## SiGe (space group Pnnm)
SevenNet-0 (machine-learned potential) results
θD^el: 353.6 K

## zinc gallium sulfide (space group P-3m1, #164), at 8 GPa
r2SCAN+D3(BJ) results
hole conductivity effective mass (directional harmonic mean): 0.586 m_0

## Cu3BeO4 (space group P-43m, #215)
r2SCAN meta-GGA results
density ρ: 5.561 g cm⁻³
avg. NN distance rNN: 1.745 Å
length of lattice vector a: 4.286 Å
average O-site bond length (4 nearest neighbors): 1.865 Å

## RuAl2 (space group I4/mmm), -0.75% biaxial strain in the (100) plane
r2SCAN meta-GGA results
total energy per atom referenced to zero strain: 1.809 meV atom⁻¹
mean in-plane stress (negative in compression): -2.729 GPa

## ordered ZnS0.2Se0.6Te0.2 (space group R3m, #160)
PET-OMat-S (machine-learned potential) results
lowest optical-branch frequency at the BZ center (negative for an imaginary mode): -84.31 cm⁻¹

## Al5AuMoTi (space group Pmm2, #25)
HSE06 hybrid DFT results
K0: 138 GPa

## Ag3NiIr2 (space group C2/m, #12)
r2SCAN meta-GGA results
average Ir-site bond length (12 nearest neighbors): 2.777 Å

## bismuthyl fluoride (space group R-3m, #166)
r2SCAN+D3(BJ) results
calculated energy band gap: 3.43 eV
measured: BiOF (P4/nmm): optical gap = 3.67 eV (from a Tauc plot for an indirect gap, at an unstated temperature, by diffuse reflectance, on a powder)

## tetradecafluoropentacene (space group C2/m, #12), at 8 GPa
r2SCAN+D3(BJ) results
lowest optical-branch frequency at the BZ center (negative for an imaginary mode): 38.29 cm⁻¹

## B20-type manganese monogermanide, -3% uniaxial strain along [001]
DFT-LDA results
average DOS within approximately ±0.2 eV of the Fermi level: 0.524 states/eV per atom
spin polarization P close to the Fermi level: -2.71 %
maximum spin magnetic moment on a single atom: 2.192 Bohr magnetons
measured: unstrained MnGe (B20, P213): ordered moment = 1.81 μB (for Mn, neutron powder diffraction)

## Ru3IrZr2 (space group R-3m, #166), +0.75% biaxial strain in the (0001) plane
SCAN results
remark: doubtful: the average over energy may be far from the value at the Fermi level itself, and can even change the other way
average DOS within approximately ±0.2 eV of the Fermi level: 1.091 states/eV per atom

## Pt2YGe2 (space group P4/nmm, #129), at 12 GPa
HSE06 hybrid DFT results
average DOS within approximately ±0.2 eV of the Fermi level: 0.293 states/eV per atom

## C2N2S2Se (space group Pnma, #62), at 0.5 GPa
PET-OMat-S+D3(BJ) (machine-learned potential) results
atomic volume: 18.3 Å3/atom
measured: C2N2S2Se (Pnma) at ambient pressure: volume = 20.39 Å³/atom (diffraction)

## AgTi (space group Imma, #74)
HSE12s results
average DOS within approximately ±0.4 eV of the Fermi level: 0.587 states/eV per atom
spin polarization P close to the Fermi level: 14.33 %
maximum spin magnetic moment on a single atom: 1.698 Bohr magnetons

## VSn3N (space group C2/m, #12)
r2SCAN meta-GGA results
remark: doubtful: the cells may differ in a second way, such as a distortion that only some of them made, so their differences needn't come from the stated change
enthalpy of formation: 0.02 eV atom⁻¹

## Ru2EuSiP (space group I4mm, #107)
DFT (PBEsol) results
average DOS within approximately ±0.2 eV of the Fermi level: 1.174 states/eV per atom
spin polarization P close to the Fermi level: 67.73 %
maximum spin magnetic moment on a single atom: 6.411 Bohr magnetons

## TiLa2SrO6 (space group R-3, #148), on the lattice of SrLa2SnO6
SevenNet-l3i5 (machine-learned potential) results
VRH shear modulus G: 45.36 GPa
VRH-averaged elastic modulus E: 112.2 GPa
elastic stiffness coefficient c11: 153.9 GPa
elastic stiffness coefficient c12: 51.30 GPa
elastic stiffness coefficient c13: 21.26 GPa
elastic stiffness coefficient c33: 147.1 GPa

## Mo2Ni3Au3 (space group Pmmn)
r2SCAN meta-GGA results
atomic volume: 14.3 Å3/atom

## ordered Hf0.5Zr0.5CoPtZn (space group P-4m2, #115)
HISS results
average DOS within approximately ±0.2 eV of the Fermi level: 0.236 states/eV per atom
spin polarization P close to the Fermi level: 89.27 %
maximum spin magnetic moment on a single atom: 1.700 Bohr magnetons

## MnPtSn (space group F-43m), on the lattice of UPtSn
HSE06 hybrid DFT results
net magnetic moment μ: 1.54 Bohr magnetons per atom
measured: unstrained MnPtSn (C1b, F-43m): saturation moment per atom = 1.17 μB

## WTi2IrO8 (space group Cmm2), -0.75% uniaxial strain along [001]
MGGAC results
average DOS within approximately ±0.4 eV of the Fermi level: 0.201 states/eV per atom

## Ti3SiO (space group Pm-3m, #221)
SevenNet-0 (machine-learned potential) results
remark: without LO-TO splitting
highest optical phonon frequency at Γ: 440 cm⁻¹

## Ag2Pd5Te (space group I4mm, #107), +2.4% uniaxial strain along [001]
SevenNet-0 (machine-learned potential) results
atomic volume: 17.0 Å3/atom

## ordered WSe1.2Te0.8 (space group P-3m1, #164)
HSE06 hybrid DFT results
remark: doubtful: it includes the strain energy of another functional's geometry
enthalpy of formation: -0.12 eV atom⁻¹